Calculated properties

| formula | symmetry | case | theory | electron effective mass [m0] | observed |
|---|---|---|---|---|---|
| monoclinic Ga3InP4 | Cm | (100) plane strained biaxially by +1.2% | GLLB-SC | 0.15 | - |
| paraelectric lithium niobate | - | P = 2.5 GPa | DFT (PBEsol) | 0.58 | - |
| 10H-silicon carbide | P3m1 | +2% uniaxial strain parallel to [1-100] | revPBE | 0.49 | unstrained SiC (α, wurtzite, P63mc): electron mass 0.6 m_e |
| alpha-gallium oxide | - | (0001) plane strained biaxially by +0.8% | DFT (PBEsol) | 0.22 | Ga2O3 (alpha (corundum, rhombohedral), R-3c): electron mass 0.316 m_e (film, along c, infrared ellipsometry) |